DFT results

antiperovskite AlCLa$_3$ by SevenNet-l3i5 (machine-learned potential) → volume 28.2 Å³/atom
Y2CdSe4 [Fd-3m] by PET-OMat-S (machine-learned potential) → volume 29.4 Å³/atom
orthorhombic Ba$_2$Cu$_3$LaO$_7$, +1.6% biaxial strain in the (001) plane by CHGNet 0.3.0 (machine-learned potential) → volume 14.5 Å³/atom
Li5PS4Cl2 [Amm2], +0.75% uniaxial strain along [010] by rev-vdW-DF2 → volume 18.6 Å³/atom
wurtzite GaSb [P63mc], at 2 GPa by WC → volume 27.5 Å³/atom
cubic O$_2$Zr [Fm$\bar{3}$m], at 3 GPa by r2SCAN → volume 10.8 Å³/atom; vs observed: O2Zr (Fm-3m) at ambient pressure: volume 10.99 Å³/atom (diffraction)
AuO$_6$SbZn$_3$ [R$\bar{3}$c] by SevenNet-l3i5 (machine-learned potential) → volume 13.2 Å³/atom
CSi [P3m1] by Tersoff (force field) (remark: doubtful: it relaxed to a cell whose proportions differ from the given one's by over 8%) → volume 10.8 Å³/atom; vs observed: CSi (R3m): volume 10.36 Å³/atom (diffraction)
Sb$_8$Te$_9$ [R$\bar{3}$m] by LDA → volume 31.2 Å³/atom; vs observed: volume 31.85 Å³/atom (293 K, diffraction)
Ge$_2$PdPt$_5$Si [Amm2], +1.5% uniaxial strain along [010] by PET-OMat-S (machine-learned potential) → volume 15.5 Å³/atom
zinc-blende AlP [F-43m], +1.6% uniaxial strain along [110] by PBEsol → volume 20.6 Å³/atom
TaGe [F-43m] by PBE → volume 25.0 Å³/atom
Ba$_2$O$_6$PbTi [P4/mmm] by PBEsol → volume 14.2 Å³/atom
Sn2AuIn [Fm-3m] by PET-OMat-S (machine-learned potential) → volume 24.9 Å³/atom
ordered In$_{0.625}$Ga$_{0.375}$Se$_{0.625}$S$_{0.375}$ [Pm], +1% biaxial strain in the (001) plane by SevenNet-0+D3(BJ) (machine-learned potential) → volume 27.1 Å³/atom
ordered Ga$_{0.4}$In$_{0.2}$Al$_{0.4}$N [R3m], +2% biaxial strain in the (0001) plane by LDA → volume 9.7 Å³/atom
CaP$_4$Pd$_4$Zr [C2/m], +0.5% biaxial strain in the (100) plane by PET-OMat-S (machine-learned potential) → volume 16.3 Å³/atom
BiO$_3$Sc [R3c] by PET-OMat-S (machine-learned potential) → volume 14.1 Å³/atom; vs observed: BiO3Sc (C2): volume 13.73 Å³/atom (diffraction)
ReW [Cmmm], at 16 GPa by PBE → volume 14.9 Å³/atom
CHfSiW [R3m], +0.8% biaxial strain in the (0001) plane by PBEsol → volume 14.1 Å³/atom
AgBiO$_2$ [P6$_3$/mmc] by PBEsol → volume 18.1 Å³/atom
ordered Sr$_{0.5}$Ca$_{0.5}$TaO$_3$ [Imm2], -1.2% biaxial strain in the (001) plane by r2SCAN → volume 12.6 Å³/atom
Hf2ZrGeO8 [R3m] by MACE-MPA-0 (machine-learned potential) → volume 10.6 Å³/atom
NiZn [R$\bar{3}$m], started as CuPt type by MACE-MPA-0 (machine-learned potential) → volume 12.2 Å³/atom; vs observed: NiZn (Pm-3m): volume 12.30 Å³/atom (diffraction)
K2HfMoO6 [P4/mmm] by PBEsol → volume 12.9 Å³/atom
As$_2$CCa$_2$Y$_2$ [P$\bar{6}$m2] by PET-MAD-S 1.6 (machine-learned potential) → volume 25.9 Å³/atom
CdZnGa4O8 [F-43m], +1% uniaxial strain along [001] by GFN1-xTB (tight binding) → volume 11.9 Å³/atom
ordered Ga$_{0.75}$Al$_{0.25}$P$_{0.5}$Sb$_{0.5}$ [Pmm2] by PBE → volume 25.2 Å³/atom
Ga$_3$N$_8$Nb$_3$ [Pm], +2% biaxial strain in the (100) plane by PET-MAD-S 1.6 (machine-learned potential) → volume 14.2 Å³/atom
B2 NiAl [Pm-3m] by LDA → volume 11.2 Å³/atom; vs observed: volume 11.96 Å³/atom (diffraction)
ordered Ge$_{0.25}$Si$_{0.75}$O$_2$ [R3m] by rigid-ion Morse (force field) → volume 17.9 Å³/atom
Au$_4$Zr$_3$ [R$\bar{3}$] by PBEsol → volume 19.1 Å³/atom